First-principles data

At the r²SCAN level, elpasolite AgBiBr6Cs2 shows a computed smallest direct band-gap energy Eg,dir of 2.68 eV. Measurements on AgBiBr6Cs2 (Fm-3m) find a smallest direct gap of 2.5 eV (film, optical absorption).
According to PBE0, pyrite-type OsSe2 has a computed smallest direct band-gap energy Eg,dir of 1.60 eV.
According to HSE06, monoclinic Ge2Na2S6Zn (space group Cc, No. 9) has a computed smallest direct band-gap energy Eg,dir of 3.50 eV. As measured, it has a band gap of 3.25 eV.
At the HSE06 level, tetragonal BH4K (space group P42/nmc, No. 137) shows a computed smallest direct band-gap energy Eg,dir of 7.43 eV.
At the GGA-PBEsol level, tetragonal B4Li2O7 (space group I41cd, No. 110) shows a computed smallest direct band-gap energy Eg,dir of 5.84 eV. When it is measured, the optical gap is 7.3 eV (absorption edge).
According to HSE06 with spin-orbit coupling, tetragonal I4Te (space group I41/amd, No. 141) (on the r2SCAN+rVV10 structure) has a computed smallest direct band-gap energy Eg,dir of 1.93 eV.
According to r2SCAN+D4, tetragonal SeTl has a computed smallest direct band-gap energy Eg,dir of 1.01 eV. In experiments on SeTl (I4/mcm), the smallest direct gap is 0.99 eV (in the basal plane, polarised optical measurement).
At the HSEsol level, CoP2 (space group P21/c) shows a computed smallest direct band-gap energy Eg,dir of 0.63 eV. As measured, CoP2 (P21/c) has a band gap of 0.34 eV (powder, temperature dependence of resistivity).
According to PBE0, rhombohedral B6BrK3O10 (space group R3m, No. 160) has a computed smallest direct band-gap energy Eg,dir of 7.39 eV.
According to RPBE, Ba2CuTeO6 (space group C2/m) (remark: it relaxed far from the starting structure) has a computed smallest direct band-gap energy Eg,dir of 0.86 eV.
At the rev-vdW-DF2 level, trigonal BaCu2GeS4 (space group P3121, No. 152) shows a computed smallest direct band-gap energy Eg,dir of 0.99 eV. When BaCu2GeS4 (P3121) is measured, the band gap is 2.49 eV (UV-vis diffuse reflectance).
According to r2SCAN+D3, chalcopyrite GeP2Zn has a computed smallest direct band-gap energy Eg,dir of 1.59 eV. When it is measured, the smallest direct gap is 2.37 eV (chalcopyrite, 298 K).
At the PBE+D3 level, karrooite (MgTi2O5) (space group Cmcm) shows a computed smallest direct band-gap energy Eg,dir of 2.89 eV. Experimentally, MgTi2O5 (Cmcm) has a band gap of 3.4 eV (pseudobrookite).
At the DD-RSH-CAM with spin-orbit coupling level, orthorhombic Ga2S5Sn2 (space group Pna21, No. 33) (on the r2SCAN structure) shows a computed smallest direct band-gap energy Eg,dir of 2.54 eV.
At the CAM-B3LYP level, chalcostibite CuSbS2 (space group Pnma) (on the r2SCAN+rVV10 structure) shows a computed smallest direct band-gap energy Eg,dir of 4.23 eV. Experiment gives CuSbS2 (Pnma) a smallest direct gap of 1.45 eV (powder, diffuse reflectance).
According to HSE06, orthorhombic AgCs2S4V (space group Fddd, No. 70) has a computed smallest direct band-gap energy Eg,dir of 2.65 eV.
According to HISS, orthorhombic H3KO6Se2 (space group Pbcn, No. 60) (on the r2SCAN+rVV10 structure) has a computed smallest direct band-gap energy Eg,dir of 6.85 eV. Measurements on it find an optical gap of 4.88 eV (single crystal, 293 K, optical absorption edge).
At the r²SCAN level, alpha-O3SiSr shows a computed smallest direct band-gap energy Eg,dir of 5.38 eV.
At the HSE06 level, scheelite-type BaMoO4 (space group I41/a, No. 88) (on the r2SCAN structure) shows a computed smallest direct band-gap energy Eg,dir of 5.59 eV. In the lab, BaMoO4 (I41/a) shows a band gap of 4.43 eV (Urbach fit of absorption edge).
According to HSE06+D3, Li2GeO3 (space group Cmc21) has a computed smallest direct band-gap energy Eg,dir of 5.87 eV. Experiment gives it an optical gap of 6.0 eV.
At the an optimally tuned hybrid with spin-orbit coupling level, Zn2In2S5 (space group R3m) (on the r2SCAN+rVV10 structure) shows a computed smallest direct band-gap energy Eg,dir of 1.19 eV. Measurements on it find a band gap of 2.65 eV (IIIa, 77 K, direct, E perpendicular to c, reflection).
According to LDA, AlOCl (space group Pmmn) has a computed smallest direct band-gap energy Eg,dir of 5.99 eV.
At the SCAN level, monoclinic Ag2I4MoO14 (space group C2/c, No. 15) shows a computed smallest direct band-gap energy Eg,dir of 2.13 eV.
According to r2SCAN0, monoclinic CeP2S7Tl2 (space group P21/c, No. 14) has a computed smallest direct band-gap energy Eg,dir of 4.20 eV.